Computed values

| compound | symmetry | case | method | remark | result | measured |
|---|---|---|---|---|---|---|
| NiGeO3 | R-3 | R-3 ordered phase, 62% dissimilar pairs | DFT-r2SCAN | not the ground state | maximum spin magnetic moment on a single atom 1.668 μB; energy difference ΔE with respect to the R-3 arrangement having 25% dissimilar-atom pairs 154.4 meV per atom | - |
| BaRhBiO6 | P312 | - | BEEF-vdW | - | maximum spin magnetic moment on a single atom 1.001 μB | - |
| CrO (chromium(II) oxide) | P42/mmc | (001) plane strained biaxially by -1.6% | SCAN0 | - | maximum spin magnetic moment on a single atom 3.490 μB | - |
| FePb2TaO6 | I4/m | - | DFT-r2SCAN | not the ground state | maximum spin magnetic moment on a single atom 4.088 μB | FePb2TaO6 (alloy, R3m): ordered moment 3.08 μB (for Fe, 10 K, neutron powder diffraction) |
| FrCrTe2 | R-3m | - | MS2 | - | maximum spin magnetic moment on a single atom 3.110 μB | - |
| MnPtSe4 | C2/m | - | r2SCAN+rVV10 | - | maximum spin magnetic moment on a single atom 3.481 μB | - |
| MgVO3 | Cmcm | (100) plane strained biaxially by +1.6% | DFT-r2SCAN | - | maximum spin magnetic moment on a single atom 1.032 μB; strain energy 5.641 meV per atom; ⟨σ_∥⟩ (tension positive) 4.282 GPa | - |
| Sn2MnSe3S3 | Cm | (001) plane strained biaxially by +0.5% | rVV10 | - | maximum spin magnetic moment on a single atom 2.990 μB; strain energy 0.300 meV per atom; ⟨σ_∥⟩ (tension positive) 0.376 GPa | - |
| Rb2VBr5 | I4mm | -0.8% [001] uniaxial strain | DFT-HSE06 | - | maximum spin magnetic moment on a single atom 1.994 μB | - |
| scheelite-type samarium arsenate | - | (001) plane strained biaxially by +1.6% | HSE12 | - | maximum spin magnetic moment on a single atom 4.977 μB; strain energy 5.268 meV per atom; ⟨σ_∥⟩ (tension positive) 4.243 GPa | - |
| CrFCl2 | Immm | (001) plane strained biaxially by +1% | vdW-DF-C09 | - | maximum spin magnetic moment on a single atom 2.868 μB; strain energy 2.060 meV per atom; ⟨σ_∥⟩ (tension positive) 1.841 GPa | - |
| MgCoSn2O6 | R3 | - | DFT-PBEsol | - | maximum spin magnetic moment on a single atom 2.524 μB | - |